Calculated properties

- NaCP (No. 9): DFT-PBEsol volume per atom 20.9 A^3/atom
- Y₂ScZn (No. 99): PET-OMat-S (machine-learned potential) (remark: without LO-TO splitting) highest Γ-point phonon frequency 172 cm⁻¹
- BaCaMo₂N₂ (No. 115): DFT-r2SCAN ΔHf -0.33 eV per atom
- NbSSe (No. 156): r2SCAN+D3(BJ) volume per atom 20.9 A^3/atom
- Ti4MoPd (P4/mmm): EAM (force field) lowest ω_opt(Γ) (< 0 if imaginary) 103.6 cm⁻¹
- TiCu₂Al (No. 225), +2% biaxial strain in the (110) plane: PET-OMAD-S (machine-learned potential) (remark: without LO-TO splitting) highest Γ-point phonon frequency 290 cm⁻¹
- La₂CN₂O₂ (No. 164): PBEsol+SOC calculated min. direct gap 3.822 eV
- tetragonal zircon bismuth vanadium tetraoxide, +3% uniaxial strain along [001]: DFT-r2SCAN strain energy per atom 7.908 meV/atom, tension-positive uniaxial stress 5.792 GPa
- K₆O₂S (No. 162): MVS calculated min. direct gap 1.440 eV
- PtRh3Cu2Al6 (I4mm): DFT-r2SCAN DOS near EF (about ±0.4 eV) 0.309 states/eV per atom, highest phonon frequency at q = 0 for the cell used in the calculation 366.2 cm⁻¹
- MgCdZn2Se3S (Cm): WC (remark: doubtful: it includes the strain energy of another functional's geometry) alloy formation enthalpy from the I-42m parent compounds MgCdZn₂Se₄ and MgCdZn₂S₄ 3.538 meV/atom
- ordered Mg₀.₄Cd₀.₆Se (No. 166): PET-MAD-S 1.6 (machine-learned potential) volume per atom 22.0 A^3/atom
- Ta₄Nb₄NiPd₃ (No. 107): MACE-MPA-0 (machine-learned potential) modulus of rigidity (Hill average) 67.69 GPa, Young's modulus (Voigt–Reuss–Hill average) 182.0 GPa, highest phonon frequency at q = 0 for the cell used in the calculation 215.2 cm⁻¹, alloy formation enthalpy from the P4/nmm parent compounds TaNbPd and TaNbNi 18.07 meV/atom, polycrystalline Poisson's ratio ν (Hill average) 0.345, longitudinal wave velocity of the polycrystalline aggregate 4.840 km/s
- Ge3Si6C (Cm), +1.5% uniaxial strain along [001]: r2SCAN+rVV10 strain energy per atom 2.722 meV/atom, tension-positive uniaxial stress 3.103 GPa
- gallium orthoniobate (No. 18): MS1 hole eff. mass (directional harmonic avg.) 1.881 m_e
- WRu₃Co₂ (No. 187): AM05 volume per atom 12.7 A^3/atom
- RbNa₂As (No. 225): DFT-HSE06 conduction-band effective mass 0.10 m_e
- SrPt5 (P6/mmm), +1.2% biaxial strain in the (10-10) plane: DFT-r2SCAN lowest ω_opt(Γ) (< 0 if imaginary) 59.66 cm⁻¹
- TaNbV₂C₃ (No. 160): PET-MAD-S 1.6 (machine-learned potential) volume per atom 11.1 A^3/atom
- high-temperature tetragonal niobyl phosphate, +1.6% biaxial strain in the (100) plane, other dimensions held: DFT-HSE06 avg. NN distance rNN 1.586 angstrom, shortest Nb–neighbor distance in the first coordination shell 1.725 angstrom, longest center-to-vertex distance in the Nb coordination polyhedron 2.009 angstrom
- SrCa₂As₂ (No. 164): optB88-vdW C13 27.12 GPa, C33 48.09 GPa, C44 31.91 GPa, polycrystalline Poisson's ratio ν (Hill average) 0.261, longitudinal wave velocity of the polycrystalline aggregate 4.470 km/s, polycrystalline transverse sound velocity 2.543 km/s
- Pb₂Zn₃S₂Se₃ (No. 160): WC conduction-band effective mass 0.56 m_e
- InN (P-6m2): AM05 volume per atom 13.0 A^3/atom [measured: InN (P63mc): volume = 15.39 Å³/atom (diffraction)]
- ordered InAs₀.₅Sb₀.₅ (No. 166): PET-OMAD-S (machine-learned potential) volume per atom 25.0 A^3/atom